## AsGa3N4 [Pmm2]
MS-B86bl results
volume per atom: 13 Å^3/atom

## V2MnPd9 [P4/mmm]
PET-OMat-S (machine-learned potential) results
volume per atom: 15 Å^3/atom

## RbGeCl3 [R-3]
PET-MAD-S 1.6 (machine-learned potential) results
volume per atom: 37 Å^3/atom
experiment: RbGeCl3 (P21/m): volume 30.86 Å³/atom (diffraction)

## ordered Ba0.25Ca0.75O [Cmmm], under an applied pressure of 4.5 GPa
SevenNet-0 (machine-learned potential) results
volume per atom: 15 Å^3/atom

## CaTiGe2O7 [C2], -1% equibiaxial strain in (001)
PBEsol results
volume per atom: 12 Å^3/atom

## Hf5TiC2N4 [C2/m], +1.5% equibiaxial strain in (001)
r2SCAN results
volume per atom: 12 Å^3/atom

## Cd2GeSiN4 [I-42m], +1.5% biaxial strain in the (001) plane
r2SCAN results
volume per atom: 13 Å^3/atom

## AgSb2Br12 [P-1], -1.2% biaxial strain in the (001) plane
rVV10 results
volume per atom: 30 Å^3/atom

## U2NBiS2 [P-4m2]
r2SCAN results
volume per atom: 21 Å^3/atom

## TcPt3O6 [Cmmm]
HSE06 results
volume per atom: 11 Å^3/atom

## Si2C3 [C2/m]
PBEsol results
volume per atom: 10 Å^3/atom

## Be5Fe [F-43m], under uniaxial strain of +3% in the [001] direction
LDA results
volume per atom: 8 Å^3/atom

## Ce2Pt4ZnAl3 [P-4m2]
PET-OMat-S (machine-learned potential) results
volume per atom: 19 Å^3/atom

## CaInSn [P63/mmc], under an applied pressure of 2 GPa
PET-OMat-S (machine-learned potential) results
volume per atom: 27 Å^3/atom

## CsBiH [C2/m]
PET-MAD-S 1.6 (machine-learned potential) results
volume per atom: 38 Å^3/atom

## Ta4InC2As [P-6m2]
PBEsol results
volume per atom: 15 Å^3/atom

## TiTaFeRh [F-43m]
r2SCAN+rVV10 results
volume per atom: 15 Å^3/atom

## Bi2RuTiO6 [R-3m], under an applied pressure of 4.5 GPa
MACE-MPA-0+D3(BJ) (machine-learned potential) results
volume per atom: 12 Å^3/atom

## L12 Fe3Ga [Pm-3m], +0.75% uniaxial strain along [111]
optPBE-vdW results
volume per atom: 12 Å^3/atom
experiment: unstrained Fe3Ga (Pm-3m): volume 12.45 Å³/atom (diffraction)

## As2STe2 [R-3m]
rev-vdW-DF2 results
volume per atom: 26 Å^3/atom

## K4CdAs2 [R-3m]
PET-OMAD-S+D3(BJ) (machine-learned potential) results
volume per atom: 35 Å^3/atom
experiment: volume 38.42 Å³/atom (diffraction)

## Zn3S2Se [P-4m2]
PET-OMat-S+D3(BJ) (machine-learned potential) results
volume per atom: 20 Å^3/atom

## NaLiNb2S4 [P-3m1]
r2SCAN+D3(BJ) results
volume per atom: 16 Å^3/atom

## Sn5SiGe6 [P3m1], -1% equibiaxial strain in (0001)
PET-OMAD-S (machine-learned potential) results
volume per atom: 27 Å^3/atom